Simulation summary

* chalcopyrite GaAgSe$_{2}$, at 3 GPa: MACE-MPA-0 (machine-learned potential) (remark: without LO-TO splitting) top zone-centre optical mode 239 cm^-1 [experimental value: GaAgSe2 (I-42d) at ambient pressure: highest zone-centre phonon = 254.8 cm⁻¹ (Raman scattering)]
* SrAl2O4 (space group P21/m): PBEsol (remark: without LO-TO splitting) top zone-centre optical mode 687 cm^-1
* Ga2GeTe4 (space group C2/m): MACE-MPA-0 (machine-learned potential) (remark: without LO-TO splitting) top zone-centre optical mode 219 cm^-1
* RhIrMo$_{2}$ (space group P4/mmm): PBEsol (remark: without LO-TO splitting) top zone-centre optical mode 205 cm^-1
* cubic Zr$_{3}$N$_{4}$: r2SCAN (remark: without LO-TO splitting) top zone-centre optical mode 676 cm^-1
* Sn$_{4}$CuPd$_{2}$ (space group R$\bar{3}$m), at 2 GPa: PBEsol (remark: without LO-TO splitting) top zone-centre optical mode 233 cm^-1
* ordered Sn$_{0.1}$Ge$_{0.9}$ (space group I$\bar{4}$m2): r2SCAN (remark: without LO-TO splitting) top zone-centre optical mode 286 cm^-1
* Tl$_{2}$AsBi (space group I$\bar{4}$2d): PET-OMAD-S (machine-learned potential) (remark: without LO-TO splitting) top zone-centre optical mode 178 cm^-1
* Pt$_{3}$Mo$_{2}$Mg (space group P4/mmm): PBEsol (remark: without LO-TO splitting) top zone-centre optical mode 289 cm^-1
* Ru$_{3}$CaB$_{2}$ (space group P6/mmm): PBEsol (remark: without LO-TO splitting) top zone-centre optical mode 623 cm^-1
* HfTe2 (space group R-3m): rVV10 (remark: without LO-TO splitting) top zone-centre optical mode 168 cm^-1
* ZnHg$_{2}$SnS$_{4}$ (space group I$\bar{4}$2m): PBEsol (remark: without LO-TO splitting) top zone-centre optical mode 294 cm^-1